crystal  space group  case  theory  remark  result  measured
RuCoAl₂  No. 65  -  PBEsol+DMFT  -  calculated band gap 0.00 eV  -
Li₃BiSe₃S  No. 8  -  r2SCAN meta-GGA  doubtful  electron effective mass m* 0.64 m_0  -
KGdPo₂  No. 194  -  DFT (PBEsol)  -  incompressibility 26 GPa  -
Cs3OI  Pm-3m  -  r2SCAN meta-GGA  -  V/N 40.9 A^3/atom  -
Ba₂NiLi  No. 160  -  PET-OMat-S (machine-learned potential)  -  V/N 36.6 A^3/atom  -
yttrium(III) bromide (YBr₃)  No. 12  -  MACE-MPA-0+D3(BJ) (machine-learned potential)  -  formation energy from the elements -2.20 eV per atom  YBr3 (R-3): formation enthalpy -845.6 kJ/mol (298 K, solution calorimetry in 4 N HX)
Sc2TeSe3  P-4m2  -  DFT-LDA  -  formation energy from the elements -1.25 eV per atom  -
Cs₂CdZrO₄  No. 82  -  DFT (PBEsol)  -  lowest zone-center optical phonon frequency (negative if imaginary) 53.46 cm^-1; average high-frequency dielectric constant 3.572; orientationally averaged refractive index in the long-wavelength limit 1.890; extraordinary minus ordinary refractive index -0.051  -
Sn₂As₂Te₅  No. 164  under biaxial strain of +2% in the (0001) plane  r2SCAN+rVV10  -  out-of-plane strain ε⊥ for the (0001) orientation -2.473 %  -
silicon dioxide (SiO₂)  No. 155  at a pressure of 20 GPa  DFT (PBEsol)  -  V/N 11.8 A^3/atom  SiO2 (P3121) at ambient pressure: volume 12.56 Å³/atom (diffraction)
NbRh  No. 123  shear strain of +1.2% between the [100] and [001] directions  CHGNet 0.3.0 (machine-learned potential)  -  strain energy 0.296 meV/atom; shear stress σs 0.515 GPa  -
SrCaCuGa  No. 160  -  r2SCAN+rVV10  -  formation energy from the elements -0.27 eV per atom  -
NiCuC₄N₄  No. 63  -  rVV10  doubtful  electron effective mass m* 1.65 m_0  -
Te₂P₂S  No. 166  -  DFT-LDA  -  incompressibility 46 GPa  -
KNbO3  P4mm  -4.5% uniaxial strain along [001]  optB88-vdW  -  lowest zone-center optical phonon frequency (negative if imaginary) -236.8 cm^-1  -
CdAgBi  No. 186  -  vdW-DF-cx+U  -  V/N 25.0 A^3/atom  -
BaCaTiSnO₆  No. 216  -  rigid-ion Morse (force field)  -  ΘD (elastic) 556.2 K  -
Ta₃Nb₃As₃Sb₂P  No. 5  at a pressure of 2 GPa  r2SCAN+SOC  -  V/N 18.2 A^3/atom  -
ZnTlAlSeTe₃  No. 1  -  HSE06 hybrid DFT  -  V/N 31.3 A^3/atom  -
K₂NaGaI₄  No. 10  -  HSE06 hybrid DFT  doubtful  electron effective mass m* 0.52 m_0  -
Ag2HgSiSe2Te2  Fmm2  -  PET-OMAD-S (machine-learned potential)  -  arithmetic mean of the Voigt and Reuss shear moduli 13.53 GPa; aggregate Young's modulus Y (VRH) 37.11 GPa; Hill-averaged Poisson ratio 0.372; aggregate compressional wave velocity VP 3.223 km/s; vt (polycrystal) 1.457 km/s; ΘD (elastic) 161.2 K  -
Pb3FeNb2O9  P-3m1  -  DFT (PBEsol)  doubtful  net magnetic moment μ 0.27 μB per atom  -
Zr₂TiRh  No. 123  -  PET-OMat-S (machine-learned potential)  -  lowest zone-center optical phonon frequency (negative if imaginary) 115.2 cm^-1  -
TiVRhPt  No. 47  -  HISS  -  V/N 14.2 A^3/atom  -